Calculated properties

Within optB88-vdW, MgCu2GeSe4 (I-4) (remark: doubtful: it includes the strain energy of another functional's geometry) is found to have an enthalpy of formation of -0.45 eV atom⁻¹.
ZnCN2 (R-3m) (-1% uniaxial strain along [1-100]) was studied in vdW-DF2, where its calculated bandgap energy equals 1.94 eV. Measurements on unstrained ZnCN2 (I-42d) find a band gap of 4.32 eV (indirect gap).
CuMgRuTa (F-43m, #216) was studied in r2SCAN, where its V/N equals 15.0 Å³ per atom.
Within rVV10, Pt4Se8Te2V (P3m1, #156) is found to have a wavenumber of the lowest-lying optical phonon at the Brillouin zone centre (negative if imaginary) of 17.44 cm-1.
Hg2S2SeZn (I4mm, #107) (at the lattice parameters of Cd2ZnS2Se) was studied in HSE06, where its calculated bandgap energy equals 0.00 eV.
Br4CdGe (C2/m, #12) was studied in r2SCAN+rVV10, where its V/N equals 29.1 Å³ per atom.
Pb2Zn2SeTe3 (P-4m2) (on the lattice of Cd2Zn2SeTe3) was studied in PBEsol0, where its calculated minimum direct band gap equals 1.731 eV and its median optical transition energy E_med equals 5.013 eV.
Ti3Nb3Ge4 (Amm2) (-1% biaxial strain in the (001) plane) was studied in r2SCAN, where its DOS near E_F (about ±0.2 eV) equals 0.353 states/eV per atom, its strain-induced change in total energy equals 3.202 meV atom⁻¹ and its average of the two in-plane principal stresses (tension taken as positive) equals -3.094 GPa.
Within SevenNet-0 (machine-learned potential), CsScZnF6 (P312) is found to have a B_0 of 28 GPa.
PbTe2Zn (P3m1, #156) was studied in LDA (remark: without LO-TO splitting), where its top zone-centre optical mode equals 198 cm-1.
MnRu (Pm-3m, #221) was studied in PBEsol+SOC, where its net spin moment equals 1.52 μ_B/atom.
Within BEEF-vdW, BeCu2Se4Si (Amm2, #38) is found to have a V/N of 20.7 Å³ per atom.
Co2Si2U (Fmmm, #69) was studied in optB86b-vdW+SOC, where its net spin moment equals 0.00 μ_B/atom.
Within MACE-MPA-0 (machine-learned potential), Ag3NiRh2 (C2/m, #12) is found to have an enthalpy of formation of 0.25 eV atom⁻¹.
Au2CuInPd (P3m1, #156) was studied in mTASK, where its DOS near E_F (about ±0.4 eV) equals 0.312 states/eV per atom.
Within PBEsol+DMFT, VMn2 (Fd-3m) is found to have a long-time d-shell moment in the paramagnet (maximum over sites) of 0.422 μ_B, a maximum equal-time d-shell moment of 1.997 μ_B and a mass enhancement m*/m of 1.450.
Within r2SCAN, Au5Cr3 (Cmmm, #65) (biaxially strained by +3% in the (001) plane) (remark: not the ground state) is found to have a calculated bandgap energy of 0.00 eV.
FePdSe4 (P21/c, #14) was studied in r2SCAN (remark: without LO-TO splitting), where its top zone-centre optical mode equals 260 cm-1.
Pt4Se10Sn (C2/m, #12) (pressurized to 3 GPa) was studied in rev-vdW-DF2, where its V/N equals 20.5 Å³ per atom.
Within PBEsol+D3(BJ), ordered MgSb0.5P1.5 (Cmc21, #36) is found to have a CBM effective mass of 0.39 mₑ.
As2Bi3Ga3In2 (Imm2, #44) (biaxially strained by -0.75% in the (001) plane) was studied in SevenNet-0 (machine-learned potential), where its V/N equals 31.5 Å³ per atom.
Al4Co5 (I4/mmm) was studied in PBEsol, where its DOS near E_F (about ±0.2 eV) equals 1.033 states/eV per atom, its spin polarization around the Fermi energy equals -48.70 % and its largest local magnetic moment (spin contribution) equals 1.142 μ_B.
Within LDA, AgBaP (P63/mmc, #194) is found to have a V/N of 24.4 Å³ per atom. Experimentally, AgBaP (P63/mmc) has a volume of 25.76 Å³/atom (diffraction).
NiTa2O6 (Cmmm) was studied in rMS-RPBEl (remark: not the ground state), where its net spin moment equals 0.22 μ_B/atom.
RhTa (P4/nmm, #129) was studied in PBEsol, where its V/N equals 15.8 Å³ per atom.
rock-salt SrO (Fm-3m) (+3% biaxial strain in the (110) plane) was studied in PET-OMAD-S (machine-learned potential), where its strain-induced change in total energy equals 16.28 meV atom⁻¹ and its average of the two in-plane principal stresses (tension taken as positive) equals 5.082 GPa.
Within PET-OMat-S (machine-learned potential), NiCuAl2 (Imm2) (+2% biaxial strain in the (001) plane) is found to have a strain-induced change in total energy of 7.879 meV atom⁻¹ and an average of the two in-plane principal stresses (tension taken as positive) of 4.775 GPa.
Within LDA, ordered Hf0.5Zr0.5Fe2 (F-43m, #216) (+1% uniaxial strain parallel to [001]) is found to have a DOS near E_F (about ±0.2 eV) of 1.396 states/eV per atom, a spin polarization around the Fermi energy of -20.22 % and a largest local magnetic moment (spin contribution) of 1.193 μ_B.
AuBa2Ca (Pmmn, #59) (biaxially strained by -1.6% in the (100) plane) was studied in r2SCAN, where its V/N equals 44.0 Å³ per atom.
At2ClY (R3m, #160) (at the lattice parameters of LaClAt2) was studied in rev-vdW-DF2 (remark: doubtful), where its CBM effective mass equals 0.75 mₑ.
Within vdW-DF-C09, Au2Cu9Ni3Pt (Cm, #8) (remark: doubtful: the smearing may have much effect on the result) is found to have a spin polarization around the Fermi energy of -6.17 % and a largest local magnetic moment (spin contribution) of 0.083 μ_B.
Cd2S3Se3Zn4 (P1, #1) was studied in Stillinger-Weber (force field), where its shear modulus (VRH average) equals 35.44 GPa, its VRH-averaged elastic modulus E equals 91.75 GPa, its Poisson's ratio (Voigt–Reuss–Hill average) equals 0.295, its speed of sound (longitudinal, polycrystalline) equals 4.957 km s⁻¹, its transverse wave speed c_T in a polycrystalline solid equals 2.675 km s⁻¹ and its Debye temperature derived from elastic moduli equals 313.1 K.